Simulation summary

According to r2SCAN, ordered Cs$_{0.5}$K$_{0.25}$Rb$_{0.25}$CaSb in I4mm (under uniaxial strain of -1.5% in the [100] direction, other dimensions fixed) (remark: without LO-TO splitting) has a highest Γ-point phonon frequency of 230 1/cm.
At the rVV10 level, ordered In$_{0.5}$Ga$_{0.5}$Se in P3m1 (at a pressure of 1 GPa) (remark: without LO-TO splitting) shows a highest Γ-point phonon frequency of 254 1/cm.
According to r2SCAN, Cs$_2$SN$_2$ in R$\bar{3}$m (remark: without LO-TO splitting) has a highest Γ-point phonon frequency of 2330 1/cm.
At the PET-MAD-S 1.6 (machine-learned potential) level, TaRbF$_6$ in Fm$\bar{3}$m (remark: without LO-TO splitting) shows a highest Γ-point phonon frequency of 681 1/cm.
According to r2SCAN, ordered GdNiGe$_{0.5}$Si$_{0.5}$ in P$\bar{6}$m2 (remark: without LO-TO splitting) has a highest Γ-point phonon frequency of 332 1/cm.
At the optB88-vdW level, YSeI in Pmmn (-2% biaxial strain parallel to (001)) (remark: without LO-TO splitting) shows a highest Γ-point phonon frequency of 221 1/cm.
At the PBEsol level, AlZn$_2$Y in R$\bar{3}$m (remark: without LO-TO splitting) shows a highest Γ-point phonon frequency of 315 1/cm.
At the rVV10 level, 3R-NbSe$_2$ (+1% biaxial strain parallel to (0001)) (remark: without LO-TO splitting) shows a highest Γ-point phonon frequency of 261 1/cm.
At the r2SCAN level, AlGa$_2$PAs$_2$ in I$\bar{4}$m2 (remark: without LO-TO splitting) shows a highest Γ-point phonon frequency of 396 1/cm.
According to rev-vdW-DF2, ScRbO$_2$ in P6$_3$/mmc (at a pressure of 6 GPa) (remark: without LO-TO splitting) has a highest Γ-point phonon frequency of 609 1/cm.
At the PBEsol level, ordered Si$_{0.25}$Ge$_{0.75}$O$_2$ in P$\bar{4}$ (-2.4% biaxial strain parallel to (001)) (remark: without LO-TO splitting) shows a highest Γ-point phonon frequency of 1010 1/cm.
When SnZnCu2S4 (I-4) is measured, the highest zone-centre phonon is 352 cm⁻¹ (single crystal, polarised Raman scattering). According to PET-OMAD-S (machine-learned potential), primitive-mixed CuAu SnZnCu$_2$S$_4$ (remark: without LO-TO splitting) has a highest Γ-point phonon frequency of 319 1/cm.